Computed values

Crystal, Symmetry, System, Method, Remark, Result, experiment
MgCdHg2S4, Pmm2, -, r²SCAN, -, D_calc 5.529 g/cm^3; average nearest-neighbor distance 2.503 Å; lattice parameter a 4.154 Å; b lattice parameter 8.300 Å; c 5.803 Å; average of the 4 shortest interatomic distances from the S site 2.534 Å, -
Ag2GaAlS4, Fmm2, -, GGA-PBEsol, -, D_calc 4.400 g/cm^3; average nearest-neighbor distance 2.335 Å, -
tetragonal SrCo2Ge2, I4/mmm, -, GGA-PBEsol, -, D_calc 6.875 g/cm^3; average nearest-neighbor distance 2.488 Å; lattice parameter a 3.973 Å; c 10.73 Å; average of the 16 shortest interatomic distances from the Sr site 3.261 Å, "a = 4.08, c = 10.65 Å"
tetragonal CsMn2P2, I4/mmm, spins alternating (110) planes, GGA-PBEsol, -, D_calc 4.836 g/cm^3; average nearest-neighbor distance 2.504 Å, -
hexagonal Ta5VN6, P-62m, -, r²SCAN, -, D_calc 12.92 g/cm^3; average nearest-neighbor distance 2.046 Å; lattice parameter a 5.164 Å; c 5.787 Å; average of the 3 shortest interatomic distances from the V site 1.957 Å, -
rhombohedral PdCo, R-3m, -, r²SCAN, not the ground state, D_calc 10.29 g/cm^3; average nearest-neighbor distance 2.643 Å; lattice parameter a 2.682 Å; c 12.85 Å; average of the 12 shortest interatomic distances from the Pd site 2.662 Å, -
perovskite BaSnO3, -, -, GGA-PBE, -, D_calc 6.870 g/cm^3; average nearest-neighbor distance 2.268 Å; lattice parameter a 4.189 Å; average of the 6 shortest interatomic distances from the Sn site 2.094 Å, "density 7.24 g/cm³ (cubic, 298 K), a = 4.12 Å (perovskite)"
α-WO3, P4/nmm, -, GGA-PBEsol, -, D_calc 6.907 g/cm^3; average nearest-neighbor distance 1.837 Å; lattice parameter a 5.338 Å; c 3.913 Å; minimum W–neighbor distance d_min 1.772 Å, "a = 5.25, c = 3.915 Å (tetragonal, above 700 °C); WO3 (P21/c): density 7.16 g/cm³ (specific gravity)"
rock-salt LaAs, -, -, GGA-PBE, -, D_calc 5.980 g/cm^3; average nearest-neighbor distance 3.096 Å; lattice parameter a 6.193 Å; average of the 6 shortest interatomic distances from the As site 3.096 Å, a = 6.13 Å (NaCl type (B1))
rhombohedral perovskite BiAlO3, -, -, GGA-PBEsol, -, D_calc 8.573 g/cm^3; average nearest-neighbor distance 1.974 Å; lattice parameter a 5.363 Å; c 13.25 Å; average of the 6 shortest interatomic distances from the Bi site 2.407 Å, "density 8.201 g/cm³ (perovskite, from unit-cell volume), a = 5.375, c = 13.391 Å (powder)"
trigonal LuScO3, P3m1, -, GGA-PBEsol, -, D_calc 7.707 g/cm^3; average nearest-neighbor distance 2.137 Å; lattice parameter a 3.453 Å; c 5.592 Å; average of the 6 shortest interatomic distances from the Lu site 2.245 Å, -
cubic NaCd2, Fd-3m, -, GGA-PBEsol, -, D_calc 5.758 g/cm^3; average nearest-neighbor distance 3.103 Å; lattice parameter a 8.300 Å; average of the 6 shortest interatomic distances from the Cd site 2.934 Å, -
trigonal NbMoSe2Te2, P3m1, -, PBE+D3(BJ), -, D_calc 7.347 g/cm^3; average nearest-neighbor distance 2.628 Å; lattice parameter a 3.452 Å; c 13.19 Å; average of the 6 shortest interatomic distances from the Nb site 2.681 Å, -
monoclinic MgCd2Ca2HgO6, Cm, -, GGA-PBEsol, -, D_calc 5.731 g/cm^3; average nearest-neighbor distance 2.177 Å; lattice parameter a 11.70 Å; b lattice parameter 3.831 Å; c 8.091 Å; conventional-cell β 90.68 deg, -
TiSn2GeO8, Cmm2, -, r²SCAN, -, D_calc 6.111 g/cm^3; average nearest-neighbor distance 1.946 Å; lattice parameter a 6.556 Å; b lattice parameter 6.558 Å; c 6.142 Å; average of the 6 shortest interatomic distances from the Ti site 1.971 Å, -
cubic In4As3N, P-43m, -, GGA-PBEsol, -, D_calc 5.915 g/cm^3; average nearest-neighbor distance 2.386 Å; lattice parameter a 5.808 Å; mean distance between the In site and its first-shell neighbors 2.248 Å, -
cubic GeSe, -, -, GGA-PBEsol, -, D_calc 5.850 g/cm^3; average nearest-neighbor distance 2.781 Å; lattice parameter a 5.563 Å; average of the 6 shortest interatomic distances from the Ge site 2.781 Å, a = 5.73 Å (high-temperature cubic B1); GeSe (Pnma): density 5.6 g/cm³
trigonal YScO3, P3m1, -, GGA-PBE, -, D_calc 4.794 g/cm^3; average nearest-neighbor distance 2.172 Å; lattice parameter a 3.543 Å; c 5.795 Å; average of the 6 shortest interatomic distances from the Y site 2.312 Å, "YScO3 (perovskite, Pnma): density 4.931 g/cm³ (from unit-cell volume)"
orthorhombic RhCo3, Cmmm, -, GGA-PBE, -, D_calc 9.752 g/cm^3; average nearest-neighbor distance 2.558 Å; lattice parameter a 5.135 Å; b lattice parameter 7.189 Å; c 2.580 Å; average of the 12 shortest interatomic distances from the Rh site 2.563 Å, -
orthorhombic Pb2SnTiO6, Amm2, -, GGA-PBE, -, D_calc 7.550 g/cm^3; average nearest-neighbor distance 2.037 Å; lattice parameter a 3.869 Å; b lattice parameter 7.762 Å; c 9.916 Å; average of the 5 shortest interatomic distances from the Sn site 2.042 Å, -
Pb3Ge7, R3m, -, GGA-PBEsol, -, D_calc 6.705 g/cm^3; average nearest-neighbor distance 2.568 Å; lattice parameter a 4.270 Å; c 53.17 Å; average of the 4 shortest interatomic distances from the Pb site 2.694 Å, -
rhombohedral NbSi4CGe4, R3m, -, GGA-PBEsol, -, D_calc 4.425 g/cm^3; average nearest-neighbor distance 2.256 Å; lattice parameter a 3.764 Å; c 46.58 Å; mean distance between the Nb site and its first-shell neighbors 1.979 Å, -
β-Si3N4, -, "at 4 GPa, started as P63", GGA-PBEsol, -, D_calc 3.227 g/cm^3; average nearest-neighbor distance 1.728 Å; minimum Si–neighbor distance d_min 1.725 Å, "Si3N4 (β, P63/m) at ambient pressure: density 3190 kg/m³ (theoretical pore-free density)"
monoclinic RbKLa2S4, C2/m, -, GGA-PBE, -, D_calc 3.628 g/cm^3; average nearest-neighbor distance 3.018 Å; lattice parameter a 15.26 Å; b lattice parameter 4.314 Å; c 7.475 Å; conventional-cell β 99.34 deg, -